Computed values

[HSE06] CoPdPt6Ge4 (Pm): near-Fermi-level density of states (DOS, window half-width ≈ 0.4 eV) = 0.204 states/eV per atom
[PBEsol] ZrMnGe (#139), +1.5% uniaxial strain along [001]: near-Fermi-level density of states (DOS, window half-width ≈ 0.2 eV) = 0.728 states/eV per atom, electron spin polarization in an energy window around EF = 25.28 %, maximum spin magnetic moment on a single atom = 1.974 μ_B, E_MAE (easy axis > 0) = 0.119 meV atom⁻¹, magnetocrystalline anisotropy energy density (positive for an easy axis) = 1.191 MJ/m³, orbital magnetic moment of the most magnetic element = 0.014 μ_B
[HSE06] Ag2Mo2O7 (P-1), +1% biaxial strain in the (100) plane: computed energy gap = 3.45 eV; vs experiment: unstrained Ag2Mo2O7 (P-1): band gap 2.63 eV (diffuse reflectance)
[MN15-L] Ca2Au2AsSb (#156), +1% biaxial strain in the (0001) plane: near-Fermi-level density of states (DOS, window half-width ≈ 0.2 eV) = 0.088 states/eV per atom
[rev-vdW-DF2] HfNbMo2S8 (#187): V/N = 19.1 Å³/atom
[HSE06] SmCoGe (#129): magnetic moment = 2.12 μB/atom
[PBEsol] MnCo2Al (#225): electron spin polarization in an energy window around EF = 67.59 %, maximum spin magnetic moment on a single atom = 2.600 μ_B
[HSE06] BaSnZrTiO6 (#99): computed minimum direct band gap = 3.421 eV
[PBEsol] HfPd2In (P4/mmm), +0.8% biaxial strain in the (001) plane (remark: without LO-TO splitting): maximum zone-center phonon frequency (no LO-TO splitting) = 167 cm-1
[r²SCAN+rVV10] carbon diselenide (CSe2) (#64), at 1.5 GPa: V/N = 24.9 Å³/atom
[PBEsol] LaNi2Si2N (#123): near-Fermi-level density of states (DOS, window half-width ≈ 0.4 eV) = 0.466 states/eV per atom
[r2SCAN] palladium monotelluride (PdTe) (#225), +1.5% biaxial strain in the (001) plane, other dimensions held: minimum optical phonon frequency ω_min at the Γ point (imaginary modes negative) = 120.5 cm-1
[WC] Pb3S2Se (C2/c): enthalpy of formation = -0.54 eV per atom
[r2SCAN] Sc5Ir6Al (#71): bulk modulus B0 = 190 GPa
[LDA] Mg2MnCl6 (#12), spins alternating (001) planes: maximum spin magnetic moment on a single atom = 4.575 μ_B
[r²SCAN+D3(BJ)] TaW3S4Se4 (#44): unit-cell edge length a = 3.273 Å, cell parameter along the b axis = 25.42 Å, c-axis length = 5.663 Å, density = 8.294 g/cm³, avg. NN distance rNN = 2.456 Å
[PBEsol] Nb2V2Si4As3P (#107): minimum optical phonon frequency ω_min at the Γ point (imaginary modes negative) = 116.5 cm-1
[SCAN] YTe (P-6m2): computed energy gap = 0.00 eV; vs experiment: YTe (Fm-3m): band gap 0 eV (a metal, no gap)
[PBEsol] CeS (Fm-3m): near-Fermi-level density of states (DOS, window half-width ≈ 0.2 eV) = 2.613 states/eV per atom, average Fermi velocity = 1.106 10⁵ m/s, polycrystalline shear modulus in the Voigt-Reuss-Hill approximation = 55.19 GPa, E_Hill = 139.9 GPa, stiffness matrix element C11 = 271.8 GPa, stiffness matrix element C12 = 14.42 GPa
[HSE06] MgPb2S2Se (#107): computed minimum direct band gap = 1.542 eV
[SevenNet-0 (machine-learned potential)] SrCd4Ge3 (#123): enthalpy of formation = -0.20 eV per atom
[v2-sregTM] CoNi2Pb (#123): magnetic moment = 0.31 μB/atom
[PET-OMat-S (machine-learned potential)] ScMnSi (Pnma): polycrystalline shear modulus in the Voigt-Reuss-Hill approximation = 67.47 GPa, E_Hill = 168.4 GPa, Poisson's ratio from the Hill-averaged bulk and shear moduli = 0.248, isotropic aggregate VP = 6.676 km/s, shear sound speed (polycrystalline) = 3.866 km/s, Debye characteristic temperature from elastic data = 510.3 K
[HSE06] MgGa2HfO6 (#146), -1.5% uniaxial strain along [0001]: computed energy gap = 5.56 eV